Computed values

Task: estimate the DFT (PBEsol) result for Cd5S4Se (I4/mmm) (remark: doubtful: it includes the strain energy of another functional's geometry).
Answer: formation enthalpy -0.52 eV per atom

Task: estimate the optB88-vdW result for trigonal titania (No. 164).
Answer: cell volume per atom 11.7 Å³/atom
In the lab, TiO2 (P42/mnm) shows a volume of 10.40 Å³/atom (diffraction).

Task: estimate the PET-OMAD-S+D3(BJ) (machine-learned potential) result for beta-InSe (P63/mmc).
Answer: Voigt–Reuss–Hill shear modulus 13.61 GPa, Young's modulus (Voigt–Reuss–Hill average) 35.94 GPa, elastic constant C$_{11}$ 63.94 GPa, elastic constant C$_{12}$ 24.61 GPa, elastic constant C$_{13}$ 17.12 GPa and elastic constant C$_{33}$ 56.64 GPa

Task: estimate the DFT (PBE) result for rhombohedral Pd$_{3}$Cu$_{3}$Sn$_{2}$ (No. 166).
Answer: formation enthalpy -0.22 eV per atom